Crystal  Symmetry  Case  experiment  Method  Remark  net spin moment [μB/atom]
CrGaNi$_2$  P4/mmm  -  -  DFT-r2SCAN  -  1.07
Ca$_2$CrO$_6$Sb  C2/m  spins parallel  Ca2CrO6Sb (P21/c): saturation moment per atom 0.236 μB (powder, 5 K, magnetometry)  DFT-HSE06  -  0.30
CuFeSi  Cmcm  at 4 GPa  -  DFT-HSE06  -  0.00
BrHMnO  Cmc2$_1$  -  -  DFT-PBEsol  -  0.00
AlMnPt$_2$  Cmmm  +3% biaxial strain in the (010) plane, other dimensions held  -  DFT-PBEsol  not the ground state  1.07
O$_6$Sn$_2$V  P4$_2$/mnm  on the lattice of MoSn2O6  -  LAK  -  0.11
MnNi2Al4  R-3m  -  -  HISS  -  0.53
Cs2FeBrF6  I4/mmm  -  -  DFT-PBEsol  -  0.50
CuFe$_3$  P6$_3$/mmc  -  -  r2SCAN+rVV10  -  2.09
CrFe$_2$S$_4$  Cm  -  -  DFT-r2SCAN  doubtful: the cells may be in different spin or electronic states, so their differences needn't come from the stated change  1.43
Co$_7$Mn  I4/mmm  -  -  DFT-PBEsol  -  1.88
Cr$_2$S$_4$Zr  C2/m  spins alternating (100) planes  -  DFT-r2SCAN  -  0.00
CoIr$_2$Y$_2$  Immm  at 15 GPa  -  DFT-PBEsol  -  0.17
Cu$_3$MnZn$_4$  P4/mmm  +0.75% biaxial strain in the (100) plane  -  DFT-r2SCAN  -  0.47
Pu$_4$S$_3$Se  Pm-3m  +0.8% biaxial strain in the (001) plane  -  SCAN+rVV10  -  2.89
D019 Fe3Ga  P63/mmc  spins parallel  -  TM  -  1.66